[r²SCAN] CdCl2-type NiI₂ (remark: in its own antiferromagnetic order): magnetic moment = 0.00 μB per atom
[AM05] L12 Fe₃Pt (remark: in its own antiferromagnetic order): magnetic moment = 0.00 μB per atom; vs measured: saturation moment per atom = 2.2 μB (Cu3Au (L1_2) type, ordered, extrapolated to 0 K, magnetization)
[B3LYP] cubic Ni₂VGa in #225: magnetic moment = 0.07 μB per atom
[BLYP] La4FeSb2Se10 in Pbcm (remark: in its own antiferromagnetic order): magnetic moment = 0.00 μB per atom
[MS2] LuRh₂ Laves phase: magnetic moment = 0.00 μB per atom
[PBE] Heusler Ni₂TiGa: magnetic moment = 0.00 μB per atom
[HSE06] UB2 in P6/mmm (remark: in its own antiferromagnetic order): magnetic moment = 0.00 μB per atom
[r²SCAN+D3] K2EuGeSe5 in P21/c: magnetic moment = 0.78 μB per atom
[PBE+D3] tetragonal EuIrGe₃ in #107 (remark: in its own antiferromagnetic order): magnetic moment = 0.00 μB per atom; vs measured: saturation moment per atom = 1.4 μB (single crystal, in a saturating field, high-field magnetization)
[BEEF-vdW] tetragonal Sc₂Co in #140: magnetic moment = 0.00 μB per atom
[PBE+U] CoS2 in Pa-3: magnetic moment = 0.33 μB per atom; vs measured: saturation moment per atom = 0.27 μB (pyrite, given as unpaired electrons per Co, saturation magnetization)
[PBE] CsGdCdSe3 in Cmcm (remark: in its own antiferromagnetic order): magnetic moment = 0.00 μB per atom
[vdW-DF2] Fe2B2O5 in P-1 (remark: in its own antiferromagnetic order): magnetic moment = 0.00 μB per atom
[PBE] rhombohedral TiF₃: magnetic moment = 0.25 μB per atom
[B3LYP] mullite-type Bi₂Fe₄O₉ (remark: in its own antiferromagnetic order): magnetic moment = 0.00 μB per atom
[revPBE] Co3Sn2S2 in R-3m: magnetic moment = 0.14 μB per atom; vs measured: saturation moment per atom = 0.1412 μB (single crystal, 50 K, saturation magnetisation from M-H loop)